Calculated properties

1. rocksalt hafnium mononitride, under 4.5 GPa pressure: PBEsol volume 11 Å³/atom; vs experiment: HfN (Fm-3m) at ambient pressure: volume = 11.53 Å³/atom (diffraction)
2. Li2Zn2AsP (#115), m/n superlattice, m = 1, n = 1: LDA mh* (harmonic average over directions) 0.186 m_e
3. cubic scandium mononitride, under 1.5 GPa pressure: PBEsol length of lattice vector a 4.462 Å, density 4.408 g/cc, mean nearest-neighbour (NN) spacing 2.231 Å, minimum first-shell distance around Sc 2.231 Å, distance from scandium to the furthest atom in its first coordination sphere 2.231 Å, (V − V0)/V0 -0.687 %; vs experiment: ScN (B1, Fm-3m) at ambient pressure: density = 4.21 g/cm³; ScN (rocksalt, Fm-3m) at ambient pressure: a = 4.502 Å
4. ZrSiC2 (#156), +1.2% [11-20] uniaxial strain: PBEsol volume 13 Å³/atom
5. WMoIrAg (#25): PBEsol density 15.96 g/cc, mean nearest-neighbour (NN) spacing 2.747 Å, length of lattice vector a 2.750 Å, b lattice parameter 4.462 Å, unit-cell edge length c 4.915 Å, ⟨dNN⟩ (Ag site, 12-fold coordination) 2.776 Å
6. Ga2AlAs3 (#156): LDA (VWN) computed bandgap energy 0.6 eV
7. MgZnTe2 (#115): PBEsol on HSE06 bands + spin-orbit coupling direction-averaged μe at 300 K 671.3 cm2/V·s, basal-plane component of the electron mobility tensor at 300 K 681.4 cm2/V·s, electron mobility (∥ c, 300 K) 651.1 cm2/V·s, mean electron mobility in the plane of strain at 300 K 681.4 cm2/V·s, 300 K electron mobility, perpendicular to the plane of strain 651.1 cm2/V·s, hole mobility μh at 300 K (averaged over directions) 64.99 cm2/V·s
8. alpha-magnesium dihydride (#136), +1% [110] uniaxial strain: PBEsol volume 10 Å³/atom; vs experiment: unstrained MgH2 (P42/mnm): volume = 10.27 Å³/atom (diffraction)